Computed values

When unstrained InAs (F-43m) is measured, the volume is 27.79 Å³/atom (diffraction). zinc blende indium arsenide (F-43m) (biaxial ε∥ = -3%, (001) plane) was studied in GFN1-xTB (tight binding), where its V/N equals 27.6 Å^3/atom.

When Ag (Fm-3m) is measured, the volume is 17.05 Å³/atom (293 K, diffraction). Within PBEsol, Ag (Fm-3m) is found to have a V/N of 16.7 Å^3/atom.

Within r2SCAN+rVV10, ordered W0.25Mo0.75S1.75Se0.25 (P3m1) is found to have a V/N of 18.4 Å^3/atom.

Within PBEsol, ordered AlAs0.5Sb0.5 (R3m) is found to have a V/N of 26.0 Å^3/atom.

Within PBEsol, Ta2MoHg (Fm-3m) is found to have a V/N of 17.5 Å^3/atom.

Within vdW-DF2, LiTl2InF6 (Fm-3m) (-1% strain applied along the [001] axis) is found to have a V/N of 16.2 Å^3/atom.

Within PBEsol, Al3BN4 (P-43m) is found to have a V/N of 9.2 Å^3/atom.

Within PET-MAD-S 1.6 (machine-learned potential), VW2MoSi8 (P2/m) (biaxial ε∥ = +1%, (010) plane) is found to have a V/N of 13.3 Å^3/atom.

Within LAK, BaTaSbO6 (F-43m) is found to have a V/N of 14.2 Å^3/atom.

Within PET-OMat-S (machine-learned potential), CuAu-type NaBi is found to have a V/N of 29.2 Å^3/atom.

Within PBE+D3(BJ), VW2NbS8 (P3m1) (biaxial ε∥ = +0.75%, (0001) plane) is found to have a V/N of 17.7 Å^3/atom.

Within MEAM (force field), Co4Cu (Cm) (-3% strain applied along the [100] axis) is found to have a V/N of 11.2 Å^3/atom.

Within SevenNet-0 (machine-learned potential), BaSiCO (P3m1) is found to have a V/N of 16.3 Å^3/atom.

Within PBE, Ga4Al3P7 (R3m) (biaxial ε∥ = +1%, (0001) plane) is found to have a V/N of 21.2 Å^3/atom.

As measured, Si (Fd-3m) at ambient pressure has a volume of 20.02 Å³/atom (300 K, diffraction). silicon (C2/m) (P = 10 GPa) was studied in SCC-DFTB (tight binding) (remark: doubtful), where its V/N equals 15.9 Å^3/atom.

Within MACE-MPA-0+D3(BJ) (machine-learned potential), CuAsBr4 (C2/m) (P = 1 GPa) is found to have a V/N of 25.0 Å^3/atom.

Within PET-MAD-S 1.6 (machine-learned potential), BAlNSb (Pmm2) (P = 6 GPa) is found to have a V/N of 13.8 Å^3/atom.

Within LDA, W2MoSi6 (C222) (at 10 GPa) is found to have a V/N of 12.6 Å^3/atom.

As measured, Pt (Fm-3m) has a volume of 15.08 Å³/atom (diffraction). fcc platinum was studied in PBE, where its V/N equals 15.6 Å^3/atom.

Fe3Co3PtNi5 (Pm) (+1.2% strain applied along the [001] axis) was studied in PET-OMat-S (machine-learned potential), where its V/N equals 11.5 Å^3/atom.

Within r2SCAN, ordered NiGe0.25Si0.75 (P21) (P = 4 GPa) is found to have a V/N of 12.0 Å^3/atom.

LiInFe4O8 (F-43m) was studied in PBEsol (remark: not the ground state), where its V/N equals 10.8 Å^3/atom.

IrAl3 (Pmm2) was studied in PET-OMAD-S (machine-learned potential), where its V/N equals 14.3 Å^3/atom.

When ZnGeN2 (Pna21) at ambient pressure is measured, the volume is 11.40 Å³/atom (diffraction). zinc germanium nitride (P-6m2) (P = 1.5 GPa) was studied in vdW-DF-cx, where its V/N equals 12.3 Å^3/atom.

Within PET-OMAD-S+D3(BJ) (machine-learned potential), YSc4N5 (Immm) (biaxial ε∥ = +1.6%, (001) plane) is found to have a V/N of 11.8 Å^3/atom.

ordered AlP0.5As0.25Sb0.25 (Cm) was studied in r2SCAN, where its V/N equals 23.2 Å^3/atom.

Within PET-MAD-S 1.6 (machine-learned potential), HfTi8 (Amm2) (+2% biaxial strain in the (001) plane) is found to have a V/N of 18.2 Å^3/atom.

Within LDA, Zr6Al2CO (C2/m) (biaxial ε∥ = -1.2%, (001) plane) is found to have a V/N of 16.6 Å^3/atom.

HfVO4 (P21) (spins antiparallel between neighbouring (010) planes) was studied in PBEsol, where its V/N equals 10.1 Å^3/atom.

Within SevenNet-l3i5 (machine-learned potential), LaYTa2O8 (C2) is found to have a V/N of 13.4 Å^3/atom.

CaLa4ZnSe8 (I-4) was studied in PBE, where its V/N equals 26.4 Å^3/atom.

MoRe (Cmmm) was studied in PET-OMAD-S (machine-learned potential), where its V/N equals 15.0 Å^3/atom.